Calculated properties

GGA-PBE predicts that La2OsIr3Si4 [C222] has a shear elastic modulus of 99.1 GPa and a Young's modulus (Y) of 243 GPa.
r²SCAN+rVV10 gives monoclinic AgCsC4Cl2 [Pm] a shear elastic modulus of 32 GPa and a Young's modulus (Y) of 82 GPa.
r²SCAN+rVV10 gives orthorhombic HgPrTlTe3 [Pnma] a shear elastic modulus of 13 GPa and a Young's modulus (Y) of 34 GPa.
r²SCAN+U gives orthorhombic CrMnLiO4 [Imma] a shear elastic modulus of 78 GPa and a Young's modulus (Y) of 197 GPa.
r²SCAN gives hexagonal Os6YLuB4 [P6/mmm] a shear elastic modulus of 134 GPa and a Young's modulus (Y) of 345 GPa.
r²SCAN gives tetragonal Al2TiSi [I-4m2] a shear elastic modulus of 103 GPa and a Young's modulus (Y) of 244 GPa.
r²SCAN predicts that cubic TcReTi2 [Fm-3m] has a shear elastic modulus of 77 GPa and a Young's modulus (Y) of 208 GPa.
r²SCAN gives tetragonal Lu4CaON4 [I4/mmm] a shear elastic modulus of 135.3 GPa and a Young's modulus (Y) of 320 GPa.
r²SCAN gives hexagonal MgSc2Li4B2 [P-6m2] a shear elastic modulus of 21 GPa and a Young's modulus (Y) of 52 GPa.
r²SCAN predicts that orthorhombic Ru7Sc4SiAs5 [Amm2] has a shear elastic modulus of 108 GPa and a Young's modulus (Y) of 271 GPa.
r²SCAN gives hexagonal In2CuZr6 [P-62m] a shear elastic modulus of 50.9 GPa and a Young's modulus (Y) of 132 GPa.
r²SCAN predicts that rhombohedral Co5Nb3Hf2 [R-3m] has a shear elastic modulus of 78 GPa and a Young's modulus (Y) of 204 GPa.
r²SCAN predicts that orthorhombic HgPt2Ca2 [Immm] has a shear elastic modulus of 29 GPa and a Young's modulus (Y) of 78 GPa.
GGA-PBE predicts that orthorhombic Au3Ho [Pmmn] has a shear elastic modulus of 29.3 GPa and a Young's modulus (Y) of 81 GPa.
r²SCAN gives orthorhombic Ni3Sb a shear elastic modulus of 58 GPa and a Young's modulus (Y) of 157 GPa.
r²SCAN+rVV10 gives cubic In5CuSe4S4 [F-43m] a shear elastic modulus of 25 GPa and a Young's modulus (Y) of 67 GPa.
GGA-PBE predicts that cubic BeOs [Pm-3m] has a shear elastic modulus of 131 GPa and a Young's modulus (Y) of 337 GPa.
r²SCAN+rVV10 predicts that monoclinic Be2As2O7 [Cm] has a shear elastic modulus of 56 GPa and a Young's modulus (Y) of 143 GPa.
r²SCAN predicts that KGd2N2 [I4/mmm] has a shear elastic modulus of 30 GPa and a Young's modulus (Y) of 73 GPa.
r²SCAN+rVV10 predicts that orthorhombic CuCsO2 [Cmcm] has a shear elastic modulus of 13 GPa and a Young's modulus (Y) of 35 GPa.
r²SCAN+rVV10 gives orthorhombic AuRb2Sb [Cmcm] a shear elastic modulus of 7 GPa and a Young's modulus (Y) of 19 GPa.
GGA-PBE gives hexagonal chromium diboride [P6_3/mmc] a shear elastic modulus of 223 GPa and a Young's modulus (Y) of 523 GPa. When CrB2 (P6/mmm) is measured, the shear modulus is 175 GPa (single crystal, 300 K, rectangular parallelepiped resonance) and the Young's modulus is 540 GPa.
r²SCAN+rVV10 gives orthorhombic Nb3CsO2N4 [Immm] a shear elastic modulus of 39 GPa and a Young's modulus (Y) of 100 GPa.
r²SCAN predicts that Ru3As4Te2 [P21/c] has a shear elastic modulus of 99 GPa and a Young's modulus (Y) of 241 GPa.